Crystal & Symmetry & Case & Theory & Remark & Result & expt. \\
\hline
AsP & - & neutral As vacancy (V$_{As}$) in a sheet, 32-atom simulation cell & vdW-DF3-opt2 & doubtful: a missing or small moment may come from starting with too little spin, or none & computed maximum bandgap in the neighbourhood of the Fermi energy 0.921 eV; computed occupied-unoccupied gap 0.000 eV & - \\
Ga$_{2}$InP$_{3}$ & P2 & - & HSE & - & computed maximum bandgap in the neighbourhood of the Fermi energy 2.025 eV; computed occupied-unoccupied gap 2.025 eV & - \\
Al$_{2}$Te$_{4}$Zn & P$\bar{4}$2m & - & DD-r²SCANH & - & computed maximum bandgap in the neighbourhood of the Fermi energy 2.639 eV; computed occupied-unoccupied gap 2.639 eV & - \\
Sr5S4Se & C2/m & - & r²SCAN+D4 & - & computed maximum bandgap in the neighbourhood of the Fermi energy 2.789 eV; computed occupied-unoccupied gap 2.789 eV & - \\
AtCaHO & C2/m & At-site I (I$_{At}$), on 1 of 8 sublattice sites & GGA-PBEsol & - & computed maximum bandgap in the neighbourhood of the Fermi energy 2.606 eV; computed occupied-unoccupied gap 2.606 eV & - \\
As$_{2}$Ga$_{7}$P$_{4}$Sb & Cm & neutral Ga vacancy (V$_{Ga}$) (site 2 of 7), 42-atom simulation cell & r²SCAN & doubtful: the moment doesn't fit the electron count, so bands are partly filled on this k-mesh & computed maximum bandgap in the neighbourhood of the Fermi energy 0.350 eV; computed occupied-unoccupied gap 0.000 eV & - \\
NaLi2Sb & Fm-3m & neutral Na-on-Li antisite, 32-atom cell & PBEsol+D3(BJ) & - & computed maximum bandgap in the neighbourhood of the Fermi energy 0.694 eV; computed occupied-unoccupied gap 0.694 eV & - \\
Ga$_{3}$InSSe$_{3}$ & - & Ga-site Si (Si$_{Ga}$) (next to 1 In, 1 S and 2 Se) in a sheet, on 1 of 12 sublattice sites & optPBE-vdW & - & computed maximum bandgap in the neighbourhood of the Fermi energy 1.541 eV; computed occupied-unoccupied gap 0.000 eV & - \\
MgS$_{4}$Y$_{2}$ & Cmc2$_{1}$ & neutral antisite Y on the Mg sublattice (Y$_{Mg}$), 28-atom simulation cell & r²SCAN & - & computed maximum bandgap in the neighbourhood of the Fermi energy 1.450 eV; computed occupied-unoccupied gap 0.000 eV & undoped MgS4Y2 (monoclinic): band gap = 2.38 eV \\
BaPtAs2O8 & P-3 & Sb substituting for As, 1 in 6 & HSE & - & computed maximum bandgap in the neighbourhood of the Fermi energy 4.016 eV; computed occupied-unoccupied gap 4.016 eV & - \\
Pb$_{3}$S$_{2}$Se$_{4}$Sn$_{3}$ & P$\bar{3}$m1 & Sn-site Bi (Bi$_{Sn}$) (site 1 of 2), on 1 of 12 sublattice sites & HSE & - & computed maximum bandgap in the neighbourhood of the Fermi energy 0.262 eV; computed occupied-unoccupied gap 0.000 eV & - \\
BeGeSb$_{2}$ & I$\bar{4}$2d & Ge-site Pb (Pb$_{Ge}$), on 1 of 10 sublattice sites & HSE & - & computed maximum bandgap in the neighbourhood of the Fermi energy 0.409 eV; computed occupied-unoccupied gap 0.409 eV & - \\
tetragonal InTe & - & In-site Al (Al$_{In}$) (4-fold site), on 1 of 16 sublattice sites & PBE0 & doubtful & computed maximum bandgap in the neighbourhood of the Fermi energy 0.939 eV; computed occupied-unoccupied gap 0.939 eV & undoped InTe (I4/mcm): band gap = 0.22 eV (polycrystal, optical absorption) \\
AsHg$_{3}$S$_{3}$Se$_{11}$Zn$_{12}$ & Cm & - & PBEsol+D3(BJ) & - & computed maximum bandgap in the neighbourhood of the Fermi energy 0.437 eV; computed occupied-unoccupied gap 0.000 eV & - \\
α-OPb & P4/nmm & Pb-site Ni (Ni$_{Pb}$), on 1 of 16 sublattice sites & SCAN+rVV10 & - & computed maximum bandgap in the neighbourhood of the Fermi energy 1.266 eV; computed occupied-unoccupied gap 1.266 eV & undoped OPb (tetragonal alpha-OPb (litharge), P4/nmm): band gap = 1.8 eV (single crystal, reflectivity) \\
LaLuO$_{8}$Ta$_{2}$ & P2 & Ta-site W (W$_{Ta}$) (site 2 of 2), on 1 of 4 sublattice sites & HSE & - & computed maximum bandgap in the neighbourhood of the Fermi energy 2.911 eV; computed occupied-unoccupied gap 2.002 eV; net spin magnetization integrated over the cell 1 μB; largest local spin magnetic moment μ$_{spin}$ 0.727 μB & - \\
Cd$_{3}$Se$_{3}$Te$_{2}$Zn$_{2}$ & P1 & - & SCAN+rVV10 & - & computed maximum bandgap in the neighbourhood of the Fermi energy 0.715 eV; computed occupied-unoccupied gap 0.715 eV & - \\
CuO$_{3}$Si & Pmma & Si-site Li (Li$_{Si}$), doped with 25% lithium & HSE06+D3(BJ) & not the ground state & computed maximum bandgap in the neighbourhood of the Fermi energy 1.978 eV; net spin magnetization integrated over the cell 3 μB; largest local spin magnetic moment μ$_{spin}$ 0.555 μB & undoped CuO3Si (dehydrated dioptase, R-3): band gap = 3.52 eV (powder, 300 K, UV-VIS reflectance) \\
Pb$_{6}$SSe$_{2}$Te$_{3}$ & P1 & - & optB88-vdW & - & computed maximum bandgap in the neighbourhood of the Fermi energy 0.478 eV; computed occupied-unoccupied gap 0.478 eV & - \\
layered perovskite Li$_{2}$O$_{7}$SrTa$_{2}$ & I4/mmm & O-site S (S$_{O}$) (5-fold site), on 1 of 14 sublattice sites & DD-RSH-CAM & - & computed maximum bandgap in the neighbourhood of the Fermi energy 4.077 eV; computed occupied-unoccupied gap 4.077 eV & undoped Li2O7SrTa2 (I4/mmm): band gap = 3.9 eV (powder, diffuse reflectance) \\
Pt$_{5}$S$_{4}$Se$_{6}$ & P3m1 & - & HSE06+D3(BJ) & - & computed maximum bandgap in the neighbourhood of the Fermi energy 0.353 eV & - \\
AgF$_{4}$K & I4/mcm & - & HSE & - & computed maximum bandgap in the neighbourhood of the Fermi energy 4.088 eV; computed occupied-unoccupied gap 4.088 eV & - \\
HfSiO4 & I41/amd & Br substituting for O, 1 in 24 & SCAN & - & computed maximum bandgap in the neighbourhood of the Fermi energy 2.609 eV; computed occupied-unoccupied gap 1.714 eV & undoped HfSiO4 (amorphous): band gap = 6.0 eV \\
CdS$_{2}$Te$_{2}$Zn$_{3}$ & Cm & Zn-site Ag (Ag$_{Zn}$) (site 6 of 6), on 1 of 12 sublattice sites & HSE & - & computed maximum bandgap in the neighbourhood of the Fermi energy 1.112 eV; computed occupied-unoccupied gap 0.000 eV & - \\
eulytite (Bi$_{4}$O$_{12}$Si$_{3}$) & - & Si-site Mo (Mo$_{Si}$), on 1 of 6 sublattice sites & Hartree-Fock & doubtful & computed maximum bandgap in the neighbourhood of the Fermi energy 10.35 eV & undoped Bi4O12Si3 (I-43d): optical gap = 4.35 eV (single crystal, transmission cut-off wavelength) \\
MgZrTa2O8 & P2 & neutral Mg-on-Ta antisite (site 2 of 2), 24-atom cell & AK13 & - & computed maximum bandgap in the neighbourhood of the Fermi energy 3.222 eV; computed occupied-unoccupied gap 0.658 eV & - \\
Ga6P3AsSb2 & P3m1 & Se substituting for Sb (site 2 of 2), 1 in 6 & HSE & - & computed maximum bandgap in the neighbourhood of the Fermi energy 0.221 eV; computed occupied-unoccupied gap 0.000 eV & - \\
BiCrF$_{6}$ & R$\bar{3}$ & neutral antisite Bi on the Cr sublattice (Bi$_{Cr}$), 32-atom simulation cell & GGA-PBEsol & - & computed maximum bandgap in the neighbourhood of the Fermi energy 1.755 eV; computed occupied-unoccupied gap 1.755 eV & - \\
AuKRbSb & Amm2 & Au-site Ni (Ni$_{Au}$), on 1 of 8 sublattice sites & DD-RSH-CAM & doubtful: the step to a band edge, which was taken from another method's bands, may not hold here & computed maximum bandgap in the neighbourhood of the Fermi energy 1.826 eV; computed occupied-unoccupied gap 1.826 eV & - \\
chalcopyrite MgP$_{2}$Si & - & Si-site W (W$_{Si}$), on 1 of 10 sublattice sites & HSE & - & computed maximum bandgap in the neighbourhood of the Fermi energy 1.000 eV; computed occupied-unoccupied gap 0.909 eV & undoped MgP2Si (chalcopyrite, I-42d): band gap = 2.03 eV (298 K, pseudodirect, E perpendicular to c, photoconductivity) \\
O$_{4}$VZr & P2/c & neutral Zr vacancy (Vac$_{Zr}$), 24-atom simulation cell & r²SCAN+rVV10 & - & computed maximum bandgap in the neighbourhood of the Fermi energy 2.375 eV; computed occupied-unoccupied gap 2.375 eV & - \\
Se$_{9}$Ta$_{2}$ & P$\bar{1}$ & neutral Se vacancy (V$_{Se}$) (site 7 of 9), 44-atom simulation cell & HSE06+D3(BJ) & - & computed maximum bandgap in the neighbourhood of the Fermi energy 1.302 eV; computed occupied-unoccupied gap 1.302 eV & - \\